Computed values

compound & symmetry & system & functional & remark & result & measured \\
\hline
HfZr3O8 & Pmm2 & +1% biaxial strain in the (100) plane & GGA-PBEsol & - & lattice parameter a 3.551 Å; lattice parameter b 7.227 Å; cell parameter along the c axis 5.216 Å; mass per unit volume 7.197 g/cc; average nearest-neighbour interatomic distance 2.066 Å; d$_{min}$(Zr–first shell) 2.065 Å & - \\
AlMn$_{2}$B$_{2}$ MAB phase & - & +1.2% uniaxial strain along [100] & CHGNet 0.3.0 (machine-learned potential) & - & average volume per atom 9.3 Å^3/atom & unstrained AlMn2B2 (Cmmm): volume = 9.35 Å³/atom (diffraction) \\
WTe$_{2}$ & - & free-standing 2D crystal, +1.5% uniaxial strain along a shortest lattice vector & GGA-PBEsol & - & average nearest-neighbour interatomic distance 2.710 Å; z$_{max}$ − z$_{min}$ of the atomic positions 3.609 Å; d$_{min}$(W–first shell) 2.710 Å; longest W–neighbour distance in the first coordination sphere 2.720 Å; lateral strain ε$_{lat}$ (in-plane) -0.242 % & - \\
SrZrRu6Si4 & P6/mmm & at 8 GPa & LDA & - & near-Fermi-level density of states (DOS, window half-width ≈ 0.4 eV) 0.804 states/eV per atom & - \\
ordered InSe$_{0.25}$S$_{0.75}$ & No. 156 & - & LDA & - & hole conductivity effective mass (directional harmonic mean) 0.192 m_e & - \\
GeBi$_{2}$SeTe$_{3}$ & No. 44 & - & GGA-PBEsol & - & enthalpy of formation -0.08 eV/atom & - \\
WSeTe & - & free-standing 2D crystal & GGA-PBE & - & average electron effective mass 0.37 m_e & - \\
Ti$_{2}$HfSiO$_{8}$ & No. 12 & -1% biaxial strain in the (001) plane & MACE-MPA-0 (machine-learned potential) & - & strain energy 2.243 meV per atom; average in-plane normal stress (+ tensile, − compressive) -3.453 GPa & - \\
ordered Ge$_{0.5}$Si$_{0.5}$C & No. 115 & -2.25% biaxial strain in the (001) plane & GFN1-xTB (tight binding) & - & average electron effective mass 0.38 m_e & - \\
SnZrSr$_{2}$O$_{6}$ & No. 123 & - & MACE-MPA-0 (machine-learned potential) & without LO-TO splitting & highest Γ-point phonon frequency 753 cm^-1 & - \\
Ta3Nb3C2N4 & P-3m1 & - & MACE-MPA-0 (machine-learned potential) & - & C11 449.8 GPa; C12 298.5 GPa; C13 281.1 GPa; C33 407.8 GPa; C44 26.49 GPa & - \\
diamond (C) & - & - & LDA & - & average volume per atom 5.5 Å^3/atom & volume = 5.67 Å³/atom (diffraction) \\
Nb2CN & R-3m & -0.8% uniaxial strain along [0001] & GGA-PBE & - & lattice parameter a 3.161 Å; cell parameter along the c axis 15.38 Å; mass per unit volume 7.930 g/cc; average nearest-neighbour interatomic distance 2.204 Å; d$_{min}$(Nb–first shell) 2.177 Å; longest Nb–neighbour distance in the first coordination sphere 2.285 Å & - \\
MgCaAsI & No. 25 & +3% biaxial strain in the (001) plane, other dimensions held & PBE+D3(BJ) & - & strain energy 11.35 meV per atom; average in-plane normal stress (+ tensile, − compressive) 1.586 GPa & - \\
NaI & No. 225 & +1.2% biaxial strain in the (001) plane & GGA-PBEsol & - & strain energy 0.645 meV per atom; average in-plane normal stress (+ tensile, − compressive) 0.457 GPa & - \\
alpha-HgS & - & -0.75% biaxial strain in the (10-10) plane & PBEsol+D3(BJ) & - & lowest Γ-point phonon frequency excluding acoustic modes (imaginary reported as negative) 50.52 cm^-1 & - \\